formula, space group, functional, result, measured
chalcopyrite cadmium tin phosphide, "I-42d, No. 122", AFQMC on the volume (with the RPA's size correction), bulk modulus by AFQMC 72 GPa; volume by AFQMC 24.99 Å³ per atom; correction by AFQMC to the volume -2.1 %, -
AcAlO3, Pm-3m, AFQMC on the volume (with the RPA's size correction and r2SCAN's curve), bulk modulus by AFQMC 206 GPa; volume by AFQMC 11.53 Å³ per atom, -
chalcopyrite zinc silicon phosphide, "I-42d, No. 122", AFQMC on the volume (with the RPA's size correction), bulk modulus by AFQMC 95.5 GPa; volume by AFQMC 18.96 Å³ per atom; correction by AFQMC to the volume 1.0 %, bulk modulus 97.5 GPa (powder)
Al2GeTe, "I-42d, No. 122", AFQMC on the volume (with the RPA's size correction), bulk modulus by AFQMC 57.5 GPa; volume by AFQMC 26.60 Å³ per atom; correction by AFQMC to the volume -0.6 %, -
BaAlGe5O2N7, "P1, No. 1", AFQMC on the volume (with the RPA's size correction), bulk modulus by AFQMC 110.6 GPa; volume by AFQMC 13.93 Å³ per atom; correction by AFQMC to the volume -0.1 %, -
cubic sodium thiophosphate, -, AFQMC on the volume (with the RPA's size correction), bulk modulus by AFQMC 29.6 GPa; volume by AFQMC 20.94 Å³ per atom; correction by AFQMC to the volume 1.2 %, "Na3PS4 (P-421c): volume 21.44 Å³/atom (300 K, diffraction)"
calcite-type gallium borate, -, AFQMC on the volume (with the RPA's size correction and r2SCAN's curve), bulk modulus by AFQMC 217.1 GPa; volume by AFQMC 8.58 Å³ per atom, "volume 8.53 Å³/atom (100 K, diffraction)"
ZrSnO4, "Cmmm, No. 65", AFQMC on the volume (with the RPA's size correction and r2SCAN's curve), bulk modulus by AFQMC 218.9 GPa; volume by AFQMC 12.36 Å³ per atom, -